First-principles data

With HSE, we obtain for In<sub>2</sub>SbCl (P-6m2, hexagonal) a calculated band-gap energy of 0.4 eV.
With MACE-MPA-0 (machine-learned potential), we obtain for ordered Ta<sub>0.25</sub>Nb<sub>0.75</sub>N (P-6m2, hexagonal) an enthalpy of formation of -1.1 eV atom⁻¹.
With r²SCAN, we obtain for a neutral Ga vacancy defect in InGaO<sub>3</sub> (R3c, rhombohedral) (40-atom cell) an average outward displacement of the defect's nearest neighbors of 0.196 angstrom and a largest atomic shift in the host crystal of 0.300 angstrom.
With r²SCAN, we obtain for In<sub>2</sub>Ga<sub>2</sub>PSb<sub>2</sub>As (P1, triclinic) (remark: doubtful: it includes the strain energy of another functional's geometry) a mixing energy relative to In<sub>2</sub>Ga<sub>2</sub>PAs<sub>3</sub> and In<sub>2</sub>Ga<sub>2</sub>PSb<sub>3</sub> in the C2 structure of 4.761 meV per atom.
With GGA-PBE, we obtain for TiTaSi4 (C2/m) an a of 13.79 angstrom, a b-axis lattice constant of 3.558 angstrom, a unit-cell edge length c of 7.196 angstrom, a density of 6.415 g/cm3, an average nearest-neighbor distance of 2.509 angstrom and a lattice angle β of the conventional cell of 90.07 °.
With rSCAN, we obtain for ThIr<sub>3</sub>B<sub>2</sub> (P6/mmm, hexagonal) a DOS near E<sub>F</sub> (about ±0.4 eV) of 0.350 states/eV per atom.
With rev-vdW-DF2, we obtain for an ultrathin sheet of BN (Fmm2, orthorhombic) (4 layers) an energy of cleavage of 0.4 J m-2.
Calculations on SrCaZnN<sub>2</sub> (Cmcm, orthorhombic) with PW91 (remark: doubtful: it includes the strain energy of another functional's geometry) yield a mixing energy relative to Ca<sub>2</sub>ZnN<sub>2</sub> and Sr<sub>2</sub>ZnN<sub>2</sub> in the I4/mmm structure of 23.44 meV per atom.
Calculations on the (001) alpha-PbO2-type GeO<sub>2</sub> surface (9.6 Å film) with RPBE yield an IP of 7.4 eV.
Calculations on BaCdSbF (P4/nmm, tetragonal) with PBE+D3(BJ) yield a calculated direct gap E<sub>g</sub>,dir of 0.375 eV.
With HSE06+D3(BJ), we obtain for a sheet of Sb4S3Se3 (Pm) (2 layers) a calculated direct gap E<sub>g</sub>,dir of 1.656 eV. Experiment gives Sb4S3Se3 (alloy, Pnma) a band gap of 1.33 eV (nanostructure, optical absorption).
Calculations on B substituting for C (site 3 of 4) in GeSi4C4Sn (R3m) (25% B) with GGA-PBEsol yield a DOS near E<sub>F</sub> (about ±0.4 eV) of 0.133 states/eV per atom.
Calculations on the (11-20) ordered InP<sub>0.5</sub>Sb<sub>0.5</sub> surface (P3m1, trigonal) (4.4 Å film) with GGA-PBEsol yield a surface energy of 0.4 J m-2.
With GGA-PBEsol, we obtain for the (11-20) ordered ZnSe<sub>0.5</sub>Te<sub>0.5</sub> surface (P3m1, trigonal) (8.3 Å film) an IP of 5.5 eV.
Calculations on neutral Al on the Si site in SiAl<sub>7</sub> (P4/mmm, tetragonal) (32-atom cell, Si-rich) with GGA-PBEsol yield an energy of formation of -0.3 eV.
With GGA-PBE, we obtain for the (11-20) CuPt-ordered In<sub>0.5</sub>Ga<sub>0.5</sub>Sb surface (9.1 Å film) a surface energy of 0.4 J m-2.
Calculations on ordered Zn<sub>0.25</sub>Cd<sub>0.75</sub>Te (P-43m, cubic) with Stillinger-Weber (force field) yield an average volume per atom of 33 A^3/atom.
Calculations on a neutral Ru vacancy defect (next to 8 Ga) in Ru<sub>6</sub>Ga<sub>5</sub>Al (Pmmm, orthorhombic) (24-atom cell) with GGA-PBE yield a DOS near E<sub>F</sub> (about ±0.4 eV) of 0.749 states/eV per atom.
Calculations on the (11-20) AgIn surface (P3m1, trigonal) (7.8 Å film) with GGA-PBEsol yield a work function φ of 4.0 eV.
With GGA-PBEsol, we obtain for neutral Sr on the Bi site in Sr<sub>4</sub>Bi<sub>3</sub> (I-43d, cubic) (28-atom cell, Bi-rich) (remark: doubtful: it includes the strain energy of another functional's geometry) an energy of formation of 3.4 eV.
Calculations on ordered W<sub>0.5</sub>Mo<sub>0.5</sub>Si<sub>2</sub> (Cmmm, orthorhombic) with r²SCAN yield an enthalpy of formation of -0.4 eV atom⁻¹.
Calculations on the (100) ordered InSe<sub>0.5</sub>S<sub>0.5</sub> surface (Pmn2<sub>1</sub>, orthorhombic) (6.1 Å film) with GGA-PBE yield an average nearest-neighbor distance of 2.508 angstrom, a vertical distance between the film's topmost and bottommost nuclei of 4.657 angstrom and a smallest interatomic separation of 2.388 angstrom.
With PBE+D3(BJ), we obtain for an ultrathin sheet of LiAuI<sub>4</sub> (P2<sub>1</sub>/c, monoclinic) (1 layer) an EA of 5.2 eV.
Calculations on a B-on-C substitution (site 1 of 2) in W<sub>2</sub>C (P-31m, trigonal) (1 in 9) with SCAN yield a DOS near E<sub>F</sub> (about ±0.4 eV) of 0.509 states/eV per atom.
With GGA-PBEsol, we obtain for the (10-10) YGaPb surface (P-62m, hexagonal) (13.3 Å film) a calculated band-gap energy of 0.0 eV.
Calculations on FeMo<sub>2</sub>Ni<sub>2</sub> (C2/m, monoclinic) with GGA-PBE (remark: not the ground state) yield a density of 9.459 g/cm3, an average nearest-neighbor distance of 2.484 angstrom, an a of 12.30 angstrom, a b-axis lattice constant of 4.111 angstrom, a unit-cell edge length c of 2.560 angstrom and a lattice angle β of the conventional cell of 97.95 °.
Calculations on the (11-20) rhombohedral Al<sub>4</sub>C<sub>3</sub> surface (R-3m, rhombohedral) (5.0 Å film) with r²SCAN yield a surface energy of 2.1 J m-2.
Calculations on the (11-20) W<sub>6</sub>Mo surface (R-3, rhombohedral) (11.9 Å film) with EAM (force field) yield a surface energy of 3.0 J m-2.
With PET-OMat-S+D3(BJ) (machine-learned potential), we obtain for Bi<sub>2</sub>InSbTe<sub>6</sub> (Cm, monoclinic) a G<sub>Hill</sub> of 15.73 GPa, a Hill Young's modulus E<sub>H</sub> of 41.14 GPa and an isotropic Poisson ratio (VRH) of 0.308.
Calculations on a sheet of ScAgP2S6 (P-31c) (1 layer) with HSE yield a calculated band-gap energy of 3.1 eV.
With GGA-PBE, we obtain for the (101) LaMn<sub>2</sub>Si<sub>2</sub> surface (I4/mmm, tetragonal) (7.5 Å film) a surface energy of 1.6 J m-2.
With MACE-MPA-0+D3(BJ) (machine-learned potential), we obtain for In3GaTeSe3 (P3m1) an elastic stiffness constant C<sub>44</sub> of 8.95 GPa.